Computed values

* YRh$_3$P in I4mm, No. 107: PET-OMAD-S (machine-learned potential) (remark: without LO-TO splitting) highest zone-center phonon frequency 468 cm-1
* Zr4Cr in R-3m: HSE06 (remark: without LO-TO splitting) highest zone-center phonon frequency 230 cm-1
* Au$_2$AgIn$_2$Sn in P$\bar{4}$m2, No. 115, -0.75% biaxial strain in the (001) plane: HSE12s (remark: without LO-TO splitting) highest zone-center phonon frequency 147 cm-1
* MnFeZn$_4$ in P4/mmm, No. 123: SevenNet-l3i5 (machine-learned potential) (remark: without LO-TO splitting) highest zone-center phonon frequency 260 cm-1
* NbAgCo4 in F-43m: optPBE-vdW (remark: without LO-TO splitting) highest zone-center phonon frequency 358 cm-1
* RbLuTe$_2$ in P6$_3$/mmc, No. 194: r2SCAN (remark: without LO-TO splitting) highest zone-center phonon frequency 161 cm-1
* CrO in P42/mmc: PBEsol (remark: not the ground state; without LO-TO splitting) highest zone-center phonon frequency 638 cm-1
* LiCaCoH6 in F-43m, -1% biaxial strain in the (110) plane: PBEsol (remark: without LO-TO splitting) highest zone-center phonon frequency 1892 cm-1
* TaMn$_4$Ru in F$\bar{4}$3m, No. 216, -2% biaxial strain in the (111) plane: MACE-MPA-0 (machine-learned potential) (remark: without LO-TO splitting) highest zone-center phonon frequency 177 cm-1
* Ga$_2$Se$_2$S in Cm, No. 8, -4.5% biaxial strain in the (100) plane: r²SCAN+D3(BJ) (remark: doubtful; without LO-TO splitting) highest zone-center phonon frequency 387 cm-1
* Ti$_4$N in Pm$\bar{3}$m, No. 221: r2SCAN (remark: without LO-TO splitting) highest zone-center phonon frequency 593 cm-1
* Au3In in Pmmn, -1% uniaxial strain along [001]: r2SCAN (remark: without LO-TO splitting) highest zone-center phonon frequency 153 cm-1
* GeSi$_5$C$_6$ in P$\bar{4}$m2, No. 115: PBEsol (remark: without LO-TO splitting) highest zone-center phonon frequency 922 cm-1
* Li$_2$SiTeO$_6$ in R3, No. 146: PBEsol (remark: without LO-TO splitting) highest zone-center phonon frequency 713 cm-1
* Cs2KRbSe2 in P-4m2: r2SCAN (remark: without LO-TO splitting) highest zone-center phonon frequency 107 cm-1
* TaRh$_2$Zn in P4/mmm, No. 123: vdW-DF2 (remark: without LO-TO splitting) highest zone-center phonon frequency 165 cm-1
* Ti$_5$Pt$_3$ in P4/mmm, No. 123: PBEsol (remark: without LO-TO splitting) highest zone-center phonon frequency 303 cm-1
* AgInSnTe$_3$Se in P1, No. 1: PBEsol (remark: without LO-TO splitting) highest zone-center phonon frequency 207 cm-1
* RuSi in Pnma: r2SCAN (remark: without LO-TO splitting) highest zone-center phonon frequency 428 cm-1
* TaMoCSe$_2$ in P3m1, No. 156: r²SCAN+D3(BJ) (remark: without LO-TO splitting) highest zone-center phonon frequency 628 cm-1
* VIrGe in F$\bar{4}$3m, No. 216: LDA (remark: without LO-TO splitting) highest zone-center phonon frequency 239 cm-1
* Ta$_3$Nb$_2$N$_5$ in P$\bar{6}$m2, No. 187: SevenNet-0 (machine-learned potential) (remark: without LO-TO splitting) highest zone-center phonon frequency 605 cm-1
* In$_5$N$_2$PAs$_2$ in R3m, No. 160: PET-OMAD-S (machine-learned potential) (remark: without LO-TO splitting) highest zone-center phonon frequency 514 cm-1
* KInO$_2$ in P6$_3$/mmc, No. 194: LDA (remark: without LO-TO splitting) highest zone-center phonon frequency 519 cm-1
* delafossite CuAlO$_2$ in R$\bar{3}$m, No. 166, +1.6% uniaxial strain along [11-20]: r²SCAN+D4 (remark: without LO-TO splitting) highest zone-center phonon frequency 776 cm-1; vs experiment: unstrained CuAlO2 (delafossite 3R, R-3m): highest zone-centre phonon = 773 cm⁻¹ (powder, 300 K, Raman spectroscopy)
* L12 Mn$_3$Ge, +2.4% uniaxial strain along [001], other dimensions held: r2SCAN (remark: without LO-TO splitting) highest zone-center phonon frequency 256 cm-1
* KAu$_2$PSe$_4$ in I222, No. 23, at 1.5 GPa: SevenNet-l3i5 (machine-learned potential) (remark: doubtful: it relaxed to a cell whose proportions differ from the given one's by over 8%; without LO-TO splitting) highest zone-center phonon frequency 341 cm-1
* In$_2$C$_3$ in C2/m, No. 12: optPBE-vdW (remark: without LO-TO splitting) highest zone-center phonon frequency 1690 cm-1
* Pb$_5$SnS$_5$Te in P3m1, No. 156, -3% biaxial strain in the (11-20) plane: rVV10 (remark: without LO-TO splitting) highest zone-center phonon frequency 234 cm-1
* YVSe$_4$ in I4$_1$/amd, No. 141: PET-OMAD-S (machine-learned potential) (remark: without LO-TO splitting) highest zone-center phonon frequency 385 cm-1
* RbBrF$_2$ in R$\bar{3}$m, No. 166, -0.75% biaxial strain in the (0001) plane: HSE06 (remark: without LO-TO splitting) highest zone-center phonon frequency 476 cm-1
* TaBrCl in P3m1: HSE06+D3(BJ) (remark: doubtful: the cells may be in different spin or electronic states, so their differences needn't come from the stated change; without LO-TO splitting) highest zone-center phonon frequency 296 cm-1